First-principles data

Sr4Zn8SnGeSi6 in I-42m; PET-OMAD-S (machine-learned potential); formation energy: -0.3 eV/atom
CaNi₂Ga₂ in P4/nmm, (100)-oriented surface, 8.2 Å slab; WC; work function: 3.7 eV
Nb₃V₂Ru₃ in Amm2; PET-OMat-S (machine-learned potential); volume: 15 Å³/atom
KAu₃Sn₃ in Pmmn; r2SCAN; lattice constant a: 4.663 Å; lattice constant b: 7.784 Å; lattice constant c: 9.391 Å; density: 9.608 g/cm³; mean distance to the nearest neighbour: 2.893 Å; shortest distance between two atoms: 2.775 Å [experiment: a = 4.661, b = 7.659, c = 9.271 Å (293 K, diffraction, on the paper's own axes)]
ZrIn2, (001) film, about 14 Å thick, with Sn for the outermost In; PBEsol; density of states within about 0.2 eV of the Fermi level: 0.496 states/eV per atom
Ti₂IrRhNi₂Al₂ in P-4m2; HISS; density of states within about 0.4 eV of the Fermi level: 0.517 states/eV per atom
Hf₂O in Pnnm, (001)-oriented surface, 7.9 Å slab; PBEsol; work function: 3.4 eV
TiGe₂, thin (0001)-oriented layer, around 11 angstroms thick, outermost titanium swapped out for hafnium; r2SCAN; work function: 3.7 eV